Computed values

When MoMg2O5 [Cmcm, orthorhombic] is calculated with DFT (r2SCAN), the computed smallest direct gap is 2.397 eV. When Ge3Si2C3 [Fmm2, orthorhombic] is calculated with vdW-DF2, the computed smallest direct gap is 0.744 eV. When Cd4KRbCs2P4 [C2/m, monoclinic] (+2% biaxial strain in the (010) plane, other dimensions held) is calculated with DFT (PBEsol) (remark: doubtful: the gap is so narrow that the bands may be crossed or inverted), the computed smallest direct gap is 0.139 eV. We ran hybrid DFT (HSE06) on rock-salt PbTe [Fm-3m] (+3.6% shear strain between [110] and [001]) and found that its computed smallest direct gap is 1.144 eV, its energy relative to the unstrained cell is 2.195 meV/atom and its shear stress is 0.565 GPa. Experimentally, unstrained PbTe (rocksalt, Fm-3m) has a smallest direct gap of 0.32 eV (300 K, direct). When Ag2SiSeTe2 [Cmc2_1, orthorhombic] (+1.6% biaxial strain in the (100) plane) is calculated with PBE0, the computed smallest direct gap is 1.967 eV. We ran vdW-DF3-opt2 on Bi3O4Br [P4/mmm, tetragonal] and found that its computed smallest direct gap is 1.538 eV. We ran revM11 on HgCu2SiSeS2Te [Cm, monoclinic] (+3% uniaxial strain along [001], other dimensions held) and found that its computed smallest direct gap is 5.638 eV. We ran hybrid DFT (HSE06) on chalcopyrite copper thiogallate (-2.4% biaxial strain in the (110) plane) and found that its computed smallest direct gap is 2.325 eV. As measured, unstrained CuGaS2 (chalcopyrite, I-42d) has a band gap of 2.38 eV (298 K). When alpha-TeO2 [P41212] (+3% biaxial strain in the (001) plane) is calculated with DD-RSH-CAM, the computed smallest direct gap is 4.745 eV and the median energy of the optical transitions is 8.058 eV. When unstrained TeO2 (alpha-TeO2 (paratellurite), P41212) is measured, the smallest direct gap is 3.79 eV (powder, diffuse reflectance spectroscopy). We ran hybrid DFT (HSE06) on TaAgLi2Se2S2 [Fmm2, orthorhombic] and found that its computed smallest direct gap is 2.852 eV. When PdAg2O2 [Immm, orthorhombic] is calculated with hybrid DFT (HSE06), the computed smallest direct gap is 2.261 eV. When C2H6Zn [P2_1/c, monoclinic] (at 3 GPa) is calculated with HSE06+D3, the computed smallest direct gap is 5.660 eV. When In3ScS6 [R-3, rhombohedral] (+0.5% biaxial strain in the (10-10) plane) is calculated with hybrid DFT (HSE06), the computed smallest direct gap is 2.174 eV. We ran evGW0@PBEsol on Ga3Al3Sb2PAs3 [Cm] (-1.5% uniaxial strain along [100]) and found that its computed smallest direct gap is 1.650 eV. When C3H6CrN2O6 [P2_1/m, monoclinic] (at 1 GPa) is calculated with SCAN, the computed smallest direct gap is 1.481 eV. When CaPb4Te5 [R-3m, rhombohedral] is calculated with B1WC, the computed smallest direct gap is 1.548 eV. When Ga2TaSbO8 [Cmmm] (at 9 GPa) is calculated with AK13, the computed smallest direct gap is 2.902 eV. We ran hybrid DFT (HSE06) on MgSnP2O8 [C2/m] (+1% biaxial strain in the (010) plane) and found that its computed smallest direct gap is 4.967 eV. When CH4P2Se [P2_12_12, orthorhombic] (at 0.5 GPa) is calculated with HSE06+D3, the computed smallest direct gap is 2.059 eV. We ran r2SCAN+D3(BJ) on C18H10Cl2O2S2 [P-1, triclinic] and found that its computed smallest direct gap is 1.434 eV. When it is measured, the optical gap is 2.08 eV (295 K, optical spectroscopy). When demicheleite-(Br) (BiSBr) [Pnma] is calculated with DFT (LDA), the computed smallest direct gap is 1.835 eV. Experimentally, BiSBr (Pnma) has a smallest direct gap of 2.03 eV (film, photothermal deflection spectroscopy). When Au2HgSiSe3Te [Cm] is calculated with DFT (r2SCAN) (remark: doubtful: the gap is so narrow that the bands may be crossed or inverted), the computed smallest direct gap is 0.078 eV. We ran hybrid DFT (HSE06) on orthorhombic tridymite (silicon(IV) oxide) [C222_1, orthorhombic] (-2% uniaxial strain along [100]) and found that its computed smallest direct gap is 7.459 eV. When unstrained SiO2 (P42/mnm) is measured, the optical gap is 8.75 eV (single crystal, 290 K, optical absorption threshold). When β-indium(II) selenide [P6_3/mmc, hexagonal] (+2% uniaxial strain along [0001]) is calculated with optB86b-vdW, the computed smallest direct gap is 0.497 eV. As measured, unstrained InSe (P63/mmc) has a band gap of 1.28 eV. When Zn4Mg2Se5Te [Cm, monoclinic] is calculated with DFT (r2SCAN), the computed smallest direct gap is 1.594 eV. We ran vdW-DF2 on Ga2BaSe4 [Cccm, orthorhombic] (+0.75% biaxial strain in the (010) plane) and found that its computed smallest direct gap is 1.611 eV. We ran DD-RSH-CAM on carbon dioxide [R-3c, rhombohedral] and found that its computed smallest direct gap is 12.46 eV. We ran HSEsol on SnTiBa2O6 [Fm-3m, cubic] and found that its computed smallest direct gap is 4.497 eV. When Nb2Mg3O8 [C2/m, monoclinic] (-3% uniaxial strain along [100]) is calculated with mBJ, the computed smallest direct gap is 5.073 eV. We ran DFT (r2SCAN) on SnRb2ClBr5 [I4mm, tetragonal] and found that its computed smallest direct gap is 1.793 eV. When lanthanum tribromide [Cmcm, orthorhombic] (on the lattice of NdBr3) is calculated with HSE06+D3(BJ), the computed smallest direct gap is 3.850 eV. When unstrained LaBr3 (P63/m) is measured, the band gap is 5.9 eV. When Be2PN3 [Cmc2_1, orthorhombic] is calculated with DFT (PBEsol), the computed smallest direct gap is 4.902 eV.